Calculated properties

Compound, Space group, Case, Theory, Remark, Volume [Å³ per atom], expt.
rhombohedral Ca2Hg3Sn, R-3m, -, PBE+D3(BJ), -, 26, -
rhombohedral CsNaO8I2, R-3m, -, revPBE+D3(BJ), -, 19, -
CdI2-type platinum diselenide, -, +3% (0001) biaxial strain, PBE+D3(BJ), -, 20, unstrained PtSe2 (P-3m1): volume = 20.18 Å³/atom (diffraction)
L12 Fe3Pt, -, -, LAK, -, 14, volume = 12.97 Å³/atom (diffraction)
K2SnGeI6, Pm, -, DFT (r2SCAN), -, 44, -
orthorhombic Mo3VS2Te6, Pmm2, -1.5% (010) biaxial strain, rev-vdW-DF2, -, 23, -
orthorhombic Ba2SrTi3O9, Amm2, +0.8% (001) biaxial strain, rigid-ion Morse (force field), doubtful, 13, -
AuAgI2, R3m, -, PET-OMat-S (machine-learned potential), -, 35, -
rhombohedral AgNiAsCl, R3m, external pressure of 10 GPa, DFT (PBEsol), -, 16, -
TiW, Cmme, -, MACE-MPA-0 (machine-learned potential), -, 16, -
ScMn2, P63/mmc, -, DFT (LDA), -, 13, -
hexagonal NbWSi, P-62m, -, WC, -, 15, -
PtNi7Si8, Cm, -3% uniaxial strain along [010], MACE-MPA-0 (machine-learned potential), -, 12, -
cubic Ni2AuSn, Fm-3m, -, DFT (PBE), -, 15, -
trigonal TiPb2C3, P3m1, -, DFT (PBEsol), -, 16, -
alpha-titanium sesquioxide, -, +2% (0001) biaxial strain, DFT (PBEsol), -, 10, unstrained Ti2O3 (R-3c): volume = 10.44 Å³/atom (diffraction)
tetragonal CaNb2O6 (calcium metaniobate), P4_2/mnm, -2.4% (001) biaxial strain, PET-OMAD-S (machine-learned potential), -, 12, unstrained CaNb2O6 (Pbcn): volume = 12.41 Å³/atom (diffraction)
monoclinic Cd4S2SeTe, Pm, external pressure of 2 GPa, Stillinger-Weber (force field), -, 27, -
zinc-blende ZnS, F-43m, +0.8% uniaxial strain along [111], DFT (PBEsol), -, 19, unstrained ZnS (F-43m): volume = 19.09 Å³/atom (diffraction)
monoclinic Sc2InGa3N6, Pm, -1.5% (010) biaxial strain, DFT (PBEsol), -, 10, -
rock-salt zinc(II) oxide, -, +1% strain applied along the [110] axis, DFT (PBEsol), -, 10, unstrained ZnO (P63mc): volume = 11.80 Å³/atom (diffraction)
monoclinic CuZr, Cm, -2.4% (100) biaxial strain, DFT (PBEsol), -, 17, -
InGaS3, R32, -0.8% biaxial strain in the (0001) plane, DFT (PBEsol), -, 20, -
monoclinic Ag3AuCu2Sn2, Pm, +3% (010) biaxial strain, DFT (PBEsol), -, 17, -
hexagonal NbMoS4, P-6m2, -, PBE+D3(BJ), -, 18, -
monoclinic BiSbNb2Cl16, C2, -, PET-OMat-S+D3(BJ) (machine-learned potential), -, 29, -
hexagonal Sb2Se3 (antimony triselenide), P6_1, -, DFT (PBEsol), -, 30, Sb2Se3 (Pnma): volume = 26.92 Å³/atom (diffraction)
cubic perovskite rubidium germanium iodide, -, external pressure of 1.5 GPa, CHGNet 0.3.0 (machine-learned potential), -, 40, RbGeI3 (Pm-3m) at ambient pressure: volume = 43.07 Å³/atom (diffraction)
trigonal InBN2, P3m1, -, DFT (PBEsol), -, 10, -
hexagonal Hf6TaCr3B8, P6/mmm, -, DFT (PBE), -, 12, -
AlVRe2, F-43m, +3% uniaxial strain along [001], DFT (PBEsol), -, 14, -
Nb2CAs MAX phase, -, -, DFT (PBEsol), -, 14, -